Calculated properties

We ran DFT (r2SCAN) on In<sub>3</sub>Sn (space group Pm-3m, cubic) and found that its cell volume per atom is 27 Å3/atom. When the (201) face of Zr<sub>8</sub>Tc (space group C2/m, monoclinic) is calculated with DFT (r2SCAN), the surface energy per unit area is 1.7 J m⁻². When BaCuOSe (space group Cmme) is calculated with DFT (r2SCAN) (remark: the magnetic order is undecided), the magnetization M is 0.1 Bohr magnetons per atom. We ran DFT (PBEsol) on Cu<sub>21</sub>OTe<sub>16</sub> (space group Pm, monoclinic) and found that its density is 7.62 g cm⁻³, its decomposition energy (negative if stable) is 39 meV/atom and its electronic DOS g(E<sub>F</sub>) is 0.39 per eV per atom. We ran hybrid DFT (HSE06) on Ag2GeS3 (space group Cmc21) and found that its theoretical smallest direct band-gap energy E<sub>g</sub>,dir is 1.80 eV. Experimentally, Ag2GeS3 (Cmc21) has a smallest direct gap of 2.13 eV (powder, UV-vis diffuse reflectance). We ran DFT (r2SCAN) on SrBeSiO(BO3)2 (space group R3) and found that its cell volume per atom is 13 Å3/atom. When ZnMoN<sub>2</sub> (space group P6<sub>3</sub>mc, hexagonal) (temperature: 300) is calculated with Boltzmann equation in PET-MAD, on a structure that the potential relaxed and DFT didn't, the average phonon thermal conductivity at 300 K from Boltzmann transport with an ML potential is 22.11 W/m-K, the highest principal lattice thermal conductivity at 300 K from the Peierls–Boltzmann equation with a machine-learned force field is 28.03 W/m-K, the min. principal κ<sub>L</sub> (300 K, BTE, MLIP) is 10.28 W/m-K, the max-to-min anisotropy ratio of the phonon thermal conductivity at 300 K from BTE calculations with a machine-learned force field is 2.73, the mean lattice contribution to the thermal conductivity at 300 K with all elements monoisotopic (Boltzmann equation, machine-learnt potential) is 24.86 W/m-K and the phonon ⟨Γ/ω⟩ at 300 K (MLIP, BTE) is 1.00 %. When Mg<sub>3</sub>Ga<sub>2</sub>Te<sub>4</sub> (space group I4<sub>1</sub>/amd, tetragonal) is calculated with hybrid DFT (HSE06), the theoretical smallest direct band-gap energy E<sub>g</sub>,dir is 0.66 eV and the theoretical E<sub>g</sub>^SOC is 0.64 eV. When BiSb<sub>3</sub> (space group R-3m, rhombohedral) is calculated with r²SCAN, intrinsic part, bands filled at 300 K, the spin Hall conductivity (r2SCAN) is 607 ħ/e S/cm and the r²SCAN intrinsic SHC for a spin current polarized along its flow direction is 241 ħ/e S/cm. We ran DFT (PBEsol) on Pa4TiMo (space group P6/mmm) and found that its ΔH<sub>f</sub> is 0.0 eV per atom. When CdGeS (space group Pmn2<sub>1</sub>, orthorhombic) is calculated with hybrid DFT (HSE06), the theoretical smallest direct band-gap energy E<sub>g</sub>,dir is 1.05 eV. We ran r²SCAN+U on NiSb<sub>2</sub>O<sub>4</sub> (space group P4<sub>2</sub>/mbc, tetragonal) and found that its magnetization M is 0.0 Bohr magnetons per atom. We ran r²SCAN+rVV10 on the (10-11) face of Te<sub>4</sub>I (space group R-3m, rhombohedral) (remark: perhaps lowered by a distortion) and found that its surface energy per unit area is 0.2 J m⁻². When CsGeTe<sub>2</sub> (space group P2<sub>1</sub>/c, monoclinic) is calculated with DD-RSH-CAM with spin-orbit coupling, the theoretical DD-RSH-CAM minimum direct gap minus fundamental gap is 0.07 eV. We ran DFT (r2SCAN) on Y<sub>3</sub>BiOF<sub>10</sub> (space group Pm, monoclinic) and found that its ΔH<sub>f</sub> is -3.9 eV per atom. When La<sub>3</sub>Mg<sub>2</sub>Nb<sub>3</sub>O<sub>14</sub> (space group P1, triclinic) is calculated with r²SCAN with the gap of HSE06, with independent particles, the film extinction coefficient at 193 nm is 1.19 and the film n at 193 nm is 2.43. We ran r²SCAN+D4 on alpha-GeS and found that its decomposition energy (negative if stable) is 59 meV/atom. We ran DFT (r2SCAN) on TaFeRuIn (space group F-43m, cubic) and found that its bulk elastic modulus is 172 GPa. When Au<sub>2</sub>SbAsTe<sub>2</sub> (space group P1, triclinic) is calculated with r²SCAN+rVV10, the cell volume per atom is 26 Å3/atom. When SrB<sub>2</sub>O<sub>4</sub> (space group R-3c, rhombohedral) is calculated with hybrid DFT (HSE06), the theoretical smallest direct band-gap energy E<sub>g</sub>,dir is 6.96 eV. We ran r²SCAN+rVV10 on beta-As<sub>2</sub>Te<sub>3</sub> and found that its density is 6.24 g cm⁻³, its decomposition energy (negative if stable) is 17 meV/atom and its cohesive energy is 2.72 eV per atom. Measurements on As2Te3 (C2/m) find a cohesive energy of 2.64 eV per atom (heats of formation). Measurements on As2Te3 (monoclinic, C2/m) find a density of 6.25 g/cm³. We ran Boltzmann equation in r²SCAN on Ca3Al2N4 (space group C2/c) and found that its off-diagonal share of the lattice thermal conductivity at 300 K from r2SCAN Boltzmann transport is 9.89 %, its lattice thermal conductivity anisotropy ratio κ<sub>max</sub>/κ<sub>min</sub> at 300 K (BTE, r2SCAN) is 1.29, its lattice thermal conductivity along the least conductive direction at 300 K (BTE, r2SCAN) is 5.20 W/m-K, its mean fractional phonon linewidth at T = 300 K from r²SCAN Boltzmann transport calculations is 1.77 %, its average lattice thermal conductivity at 300 K from the Boltzmann transport equation with r2SCAN is 5.80 W/m-K and its direction-averaged κ<sub>L</sub> (r2SCAN, 300 K, 20 nm grains) is 2.8 W/m-K. When chalcopyrite CdSiAs<sub>2</sub> (space group I-42d, tetragonal) is calculated with HSEsol, the ε<sub>∞</sub> is 10.68, the min ω<sub>opt</sub>(Γ) is 52 1/cm and the highest Γ-point phonon frequency including LO–TO splitting is 417 1/cm. Experimentally, it has an electronic permittivity of 11.6 (in the basal plane). When Cu<sub>2</sub>Ge (space group P-62m, hexagonal) is calculated with DFT (r2SCAN), the cell volume per atom is 14 Å3/atom.